{"compound": "TaCo2B2 (tantalum cobalt boride)", "space_group": "P31, No. 144", "method": "DFT-r2SCAN", "spin polarization of the current (negative for minority spin) [%]": 0.0, "lowest intraband plasma frequency over all polarization directions [eV]": 1.37, "largest principal value of the plasma frequency tensor [eV]": 1.94, "resistivity × mean free path (ρλ) [10⁻¹⁶ Ω m²]": 31.5, "ρ0λ along the optimal transport axis [10⁻¹⁶ Ω m²]": 21.3, "worst-axis ρλ product [10⁻¹⁶ Ω m²]": 41.5}
{"compound": "UO2Br2", "space_group": "I4/mmm, No. 139", "method": "r2SCAN+D4", "total magnetic moment per atom [μB per atom]": 0.00}
{"compound": "BiSbBr2", "space_group": "C2/m, No. 12", "method": "r2SCAN+rVV10", "density [g/cm^3]": 6.02, "energy above the lowest-energy combination of other phases [meV per atom]": 28, "cohesive energy Ec [eV atom⁻¹]": 2.59}
{"compound": "AgHg2PBr2", "space_group": "I-42d", "method": "r2SCAN+D4", "density [g/cm^3]": 6.81, "energy above the lowest-energy combination of other phases [meV per atom]": 21}
{"compound": "ThCoBN", "space_group": "P4/nmm, No. 129", "method": "anisotropic Eliashberg theory in PBEsol", "critical temperature within the anisotropic Migdal–Eliashberg formalism [K]": 0.0}
{"compound": "ZnAu(CN)3", "space_group": "Aem2, No. 39", "method": "DFT-r2SCAN", "total magnetic moment per atom [μB per atom]": 0.00}
{"compound": "NbI2Cl3", "space_group": "Pmn21, No. 31", "method": "DFT-HSE06", "theoretical band-gap energy [eV]": 2.41}
{"compound": "La2ZnSnO6", "space_group": "R-3", "method": "DFT-r2SCAN", "largest principal effective mass of holes [m_e]": 1.46, "VB1–VB2 splitting at the VBM [eV]": 0.00, "closest approach in energy of the next band to the lowest conduction band in the vicinity of the CBM [eV]": 0.67, "smallest separation ΔE_min to the next band for near-edge hole states [eV]": 0.00, "energy separation between the CBM and the opposite-spin conduction band edge [eV]": 0.00, "energy separation between the VBM and the opposite-spin valence band edge [eV]": 0.00}
{"compound": "Y2H2Se", "space_group": "P-3m1, No. 164", "method": "DFT-r2SCAN", "total magnetic moment per atom [μB per atom]": 0.00}
{"compound": "Ca4MgTl5", "space_group": "P4/mmm", "method": "DFT-r2SCAN", "E_form [eV atom⁻¹]": -0.43}
{"compound": "gamma-GeSe", "experiment": "GeSe (P63mc): optical gap 0.5 eV (nanostructure, doped, 295 K, synchrotron FTIR absorbance)", "method": "rev-vdW-DF2", "theoretical band-gap energy [eV]": 0.00}
{"compound": "LiSb2Te", "space_group": "P4/mmm, No. 123", "method": "r2SCAN+rVV10", "E_form [eV atom⁻¹]": -0.14}